tetragonal Cu₄Ga₃Hg₈IrS₁₆ (I4̄); r2SCAN; calculated bandgap 0.00 eV
triclinic CuP₈S₃₂Sn₈Tl₇ (P1); HSEsol; calculated bandgap 2.10 eV
R-Nb2O5 (C2/m); HSE06; calculated bandgap 3.73 eV; vs measured: Nb2O5 (phase not stated): band gap = 3.4 eV (n-type)
BiCuOTe (P4/nmm); r2SCAN+rVV10 (remark: without spin-orbit coupling); calculated bandgap 0.09 eV; vs measured: band gap = 0.4 eV (approximate value)
rock-salt GeSe (Fm-3m); HSE06; calculated bandgap 0.15 eV; vs measured: GeSe (orthorhombic, Pnma): band gap = 1.14 eV (single crystal)
1T-Se₂Sn (P3̄m1); HSE06; calculated bandgap 1.00 eV; vs measured: band gap = 0.97 eV (trigonal, indirect)
tetragonal AgAlTe₄Zn₂ (I4̄2m); DD-RSH-CAM with spin-orbit coupling; calculated bandgap 2.25 eV
Ce6YO12 (R-3); r2SCAN; calculated bandgap 0.00 eV
FeNb2O6 (Pbcn); r2SCAN; calculated bandgap 0.33 eV; vs measured: band gap = 2.08 eV (columbite, Fe2+ to Nb5+ charge transfer)
K2ZnCl2F2 (I4/mmm); HSE06; calculated bandgap 6.12 eV
stibnite Sb2S3 (Pnma); G0W0 with spin-orbit coupling; calculated bandgap 1.86 eV; vs measured: band gap = 1.7 eV (antimonite)
orthorhombic Mo₈O₄₈RhSc₁₅ (Fmm2); r2SCAN; calculated bandgap 1.29 eV